First-principles data

[r²SCAN] In2Pd3W13Nb2 (P4/mmm, No. 123), without spin polarization: energy of formation = -0.13 eV/atom
[r²SCAN] Tl3LiSb4O12 (P3, No. 143): energy of formation = -1.49 eV/atom
[r2SCAN+rVV10] CuBr2 (C2/m, No. 12): energy of formation = -0.42 eV/atom; vs lab value: formation enthalpy = -141.8 kJ/mol (298.15 K)
[r²SCAN] CuO (Cccm, No. 66): energy of formation = -0.67 eV/atom; vs lab value: CuO (tenorite, C2/c): formation enthalpy = -157.3 kJ/mol (298 K)
[r²SCAN] AuCuO2 (C2/m, No. 12): energy of formation = -0.46 eV/atom
[r²SCAN] NdAsO4 (I41/amd, No. 141): energy of formation = -2.56 eV/atom
[r2SCAN+U] NiK3SiO5 (P1, No. 1): energy of formation = -2.03 eV/atom
[r2SCAN+rVV10] SnLu2Te4 (C2/m, No. 12): energy of formation = -1.14 eV/atom
[r²SCAN] K2GeF6 (P-3m1, No. 164): energy of formation = -3.00 eV/atom; vs lab value: formation enthalpy = -2603 kJ/mol (at 298 K, by solution calorimetry)
[r2SCAN+U] FeCoCa2O6 (P21/c, No. 14): energy of formation = -2.06 eV/atom
[PBE] B4O5S (C2, No. 5): energy of formation = -2.06 eV/atom
[r²SCAN] AlScMg2Te5 (P3m1, No. 156): energy of formation = -0.96 eV/atom